First-principles data

HSE06 predicts that cubic Ta3W5 (space group Im-3m, #229) (remark: doubtful: it includes the strain energy of another functional's geometry) has a heat of formation of -0.09 eV/atom.
r²SCAN gives monoclinic NaLa2TaO6 (space group P2_1/c, #14) (uniaxially strained by +1% along [100]) an elastic strain energy of 0.659 meV per atom and an axial stress under uniaxial loading (tensile positive) of 1.535 GPa.
LDA predicts that hexagonal Sr2Zn3Al (space group P-6m2, #187) has a DOS within ~0.2 eV of EF of 0.691 states/eV per atom.
revTPSS gives hexagonal NbPtZn (space group P-6m2, #187) a DOS within ~0.2 eV of EF of 0.416 states/eV per atom and a mean magnitude of the group velocity on the Fermi surface of 5.790 10⁵ m/s.
HSE06+BSE predicts that tetragonal Sr3SiO5 (space group I4/mcm, #140) has a n(589 nm) with excitonic effects of 1.898. In experiments on Sr3SiO5 (P4/ncc), the refractive index is 1.785 (at 589 nm, least principal value).
PET-MAD-S 1.6 (machine-learned potential) predicts that trigonal Li2PbF6 (space group P-31m, #162) has a wavenumber of the lowest-lying optical phonon at the Brillouin zone centre (negative if imaginary) of 136.3 cm-1, a κl,avg (300 K) of 3.990 W m⁻¹ K⁻¹, a κ_lat ⊥ c at 300 K of 3.765 W m⁻¹ K⁻¹, a c-axis phonon thermal conductivity κph at T = 300 K of 4.442 W m⁻¹ K⁻¹ and an average κL at 300 K (isotopically pure) of 3.996 W m⁻¹ K⁻¹.
r²SCAN predicts that trigonal Ba3Zn2 (space group P-3m1, #164) has a bulk resistivity × MFP, c direction of 18.55 10⁻¹⁶ Ω m².
r²SCAN gives W2Ag2CuAl3 (space group P4mm) a unit-cell parameter a of 3.801 Å, a lattice parameter c of 8.385 Å, a ρ of 9.977 g cm⁻³ and an average nearest-neighbor distance of 2.688 Å.
LDA+SOC predicts that tetragonal Cd2PtAg (space group P4/mmm, #123) (constrained to the Mg2PtAg lattice) (remark: doubtful) has a mean magnitude of the group velocity on the Fermi surface of 7.609 10⁵ m/s.
r2SCAN+D3(BJ)-ATM gives tetragonal MgSc2SiN4 (space group I-42m, #121) (constrained to the MgGa2SiN4 lattice) (remark: without LO-TO splitting) a highest optical phonon frequency at Γ of 892 cm-1.
PBEsol predicts that trigonal RbSrTlCl6 (space group P312, #149) (constrained to the CsSrTlCl6 lattice) has a wavenumber of the lowest-lying optical phonon at the Brillouin zone centre (negative if imaginary) of 26.64 cm-1, a relative permittivity εr (electronic contribution, averaged over directions) of 2.637, a static refractive index n(0) averaged over directions of 1.624 and a birefringence n∥ − n⊥ relative to the optic axis of -0.106.
SevenNet-0 (machine-learned potential) predicts that BaSr3O4 (space group Pm-3m) (+2% biaxial strain in the (001) plane) has an elastic strain energy of 6.416 meV per atom and an average in-plane stress (σxx + σyy)/2 (tensile > 0) of 2.594 GPa.
mBEEF gives tetragonal MoTa2NbC4 (space group P4/mmm, #123) a DOS within ~0.2 eV of EF of 0.363 states/eV per atom.
HISS predicts that K2NaCuF6 elpasolite has a theoretical band gap of 5.06 eV.
r²SCAN predicts that tetragonal BaAg2Ge2 (space group I4/mmm, #139) has a heat of formation of -0.35 eV/atom.
HSE06 gives orthorhombic Ti4W3Al (space group Pmmm, #47) a DOS within ~0.2 eV of EF of 0.781 states/eV per atom.
HSE06 gives orthorhombic Cd4HgS3Se2 (space group Imm2, #44) a theoretical band gap of 1.40 eV.
PBEsol gives Zr4Si3GeTe2Se2 (space group Fmm2) a G_VRH of 66.56 GPa, a Young's modulus (Voigt–Reuss–Hill average) of 161.1 GPa, a max. Γ phonon freq. (computed cell) of 339.0 cm-1, a mixing enthalpy with respect to P4mm Zr2Si2TeSe and P4mm Zr2Ge2TeSe of 2.757 meV per atom, a ν_VRH of 0.210 and a longitudinal wave velocity of the polycrystalline aggregate of 5.245 km/s.
SOGGA11 gives monoclinic NbIr (space group P2_1/m, #11) a DOS within ~0.2 eV of EF of 0.658 states/eV per atom and a mean magnitude of the group velocity on the Fermi surface of 4.766 10⁵ m/s.
r2SCAN0 gives wurtzite AlP (space group P63mc) (at 1.5 GPa) a theoretical band gap of 3.57 eV. Experiment gives AlP (F-43m) at ambient pressure a band gap of 2.45 eV (300 K, indirect).
r²SCAN predicts that CaZnP (space group C2/m) (+2% uniaxial strain along [010]) has an elastic strain energy of 2.003 meV per atom and an axial stress under uniaxial loading (tensile positive) of 1.479 GPa.
LDA gives orthorhombic WAlO4 (space group Cmmm, #65) (uniaxially strained by -3% along [001]) a DOS within ~0.2 eV of EF of 0.208 states/eV per atom.
r²SCAN gives orthorhombic ScRhCuAu (space group Pmmm, #47) (constrained to the ScRhPtAu lattice) an electron-phonon coupling constant λ of 0.126 and an electron mean free path λ (300 K) of 28.12 nm.
r²SCAN gives rhombohedral CaZrO3 (space group R3c, #161) (remark: without LO-TO splitting) a highest optical phonon frequency at Γ of 770 cm-1.
PBEsol gives rhombohedral LaPtSi2 (space group R-3m, #166) a DOS within ~0.2 eV of EF of 0.378 states/eV per atom, a mean magnitude of the group velocity on the Fermi surface of 5.601 10⁵ m/s, a G_VRH of 59.62 GPa, a Young's modulus (Voigt–Reuss–Hill average) of 154.0 GPa, a second-order elastic constant C11 of 242.5 GPa and a second-order elastic constant C12 of 106.2 GPa.
r²SCAN gives cubic Pt4AlGa3 (space group Im-3m, #229) a heat of formation of -0.60 eV/atom.
PBEsol gives rhombohedral RbAsTe2 (space group R3m, #160) (remark: doubtful) a κl,avg (300 K) of 1.459 W m⁻¹ K⁻¹, a κ_lat ⊥ c at 300 K of 1.640 W m⁻¹ K⁻¹, a c-axis phonon thermal conductivity κph at T = 300 K of 1.098 W m⁻¹ K⁻¹ and an average κL at 300 K (isotopically pure) of 1.464 W m⁻¹ K⁻¹.
r²SCAN predicts that tetragonal TaRu3Zn2 (space group P4/mmm, #123) has a unit-cell parameter a of 3.107 Å, a lattice parameter c of 8.805 Å, a ρ of 12.02 g cm⁻³, an average nearest-neighbor distance of 2.630 Å and a mean interatomic distance between zinc and its 14 nearest neighbouring atoms of 2.803 Å.
r²SCAN gives cassiterite (SnO2) (-0.75% equibiaxial strain in (100)) an average volume per atom of 12.1 Å³/atom. When unstrained SnO2 (P42/mnm) is measured, the volume is 11.92 Å³/atom (diffraction).
HSE06 gives rhombohedral Li2Hg2PSb (space group R3m, #160) (constrained to the Li2Cd2PSb lattice) a theoretical band gap of 0.00 eV.
LDA predicts that epsilon-Ag3Sn (+2% equibiaxial strain in (001)) has an average volume per atom of 17.8 Å³/atom. Experimentally, unstrained Ag3Sn (Pmmn) has a volume of 18.49 Å³/atom (diffraction).
r²SCAN gives SrAg2Ge2 (space group I4/mmm) a ρ of 6.931 g cm⁻³, an average nearest-neighbor distance of 2.726 Å, a unit-cell parameter a of 4.457 Å, a lattice parameter c of 10.82 Å and an avg. NN distance at the Ag site (4 neighbors) of 2.675 Å. Experiment gives SrAg2Ge2 (I4/mmm) a = 4.45, c = 10.85 Å (diffraction).